First-principles data

MgSn2P2 (Cmc2_1, No. 36) by r²SCAN → formation energy -0.21 eV per atom
delafossite silver aluminate (R-3m, No. 166) by DD-RSH-CAM → calculated band gap 3.36 eV [expt.: optical gap = 3.6 eV (powder, diffuse reflectance)]
NbPdGe (P-6m2, No. 187) by r²SCAN (remark: doubtful) → mean Fermi velocity 3.264 10⁵ m/s
BaSr2ZnSi2O8 (P-3m1) by vdW-DF3-opt2 → lowest optical phonon at the zone centre (negative if imaginary) -48.08 cm⁻¹
Cu2HgZrSe2Te2 (Fmm2, No. 42), ε_biax = +1% in the (100) plane by r²SCAN → lowest optical phonon at the zone centre (negative if imaginary) 25.41 cm⁻¹
HfIr2In (I4/mmm, No. 139) by OFR2 → formation energy -0.73 eV per atom
Sr6SeTe5 (C2/m) by TASK → hole mass (harmonic mean over directions) 0.440 m_e
TaZrC (P3m1, No. 156) by r²SCAN → density of states within about 0.2 eV of the Fermi level 0.944 states/eV per atom, mean Fermi velocity 2.938 10⁵ m/s, Drude plasma energy (mean over directions) 4.425 eV, Drude plasma energy (in the basal plane) 4.441 eV, Drude plasma energy (along c) 4.391 eV, resistivity times mean free path, ρλ (mean over directions) 8.737 10⁻¹⁶ Ω m²
InGa4As2Sb3 (Imm2, No. 44), ε_biax = +2% in the (001) plane by r²SCAN → lowest optical phonon at the zone centre (negative if imaginary) 46.06 cm⁻¹
1T-manganese diselenide, ε_biax = +1.5% in the (0001) plane by r2SCAN+rVV10 → net magnetic moment 1.02 μB per atom [expt.: MnSe2 (P-3m1): saturation moment per atom = 1.3 μB (monolayer, film, approximate, MBE-grown on GaSe-seeded GaAs)]
Sr6Ag3AlSn2 (C2) by HSE → density of states within about 0.4 eV of the Fermi level 0.519 states/eV per atom
Sc2CuSi2 (P4/mbm, No. 127) by GGA-PBEsol → calculated band gap 0.00 eV
CuAu7Ag2 (C2, No. 5) by BEEF-vdW → formation energy -0.03 eV per atom
WMoSe4 (Cm, No. 8), under 6 GPa pressure by vdW-DF-cx → calculated band gap 0.56 eV [expt.: Mo0.5W0.5Se2 (monolayer, P63/mmc): optical gap = 1.65 eV (monolayer, 12 K, photoluminescence)]
Co2FeZn (P4/mmm) by r²SCAN → formation energy -0.05 eV per atom
Sc2RuAl (Fm-3m, No. 225) by GGA-PBEsol → elastic constant C44 54.75 GPa, Poisson's ratio (Hill average) 0.342, longitudinal speed of sound in a polycrystal 5.809 km/s, transverse speed of sound in a polycrystal 2.845 km/s, elastic Debye temperature 367.8 K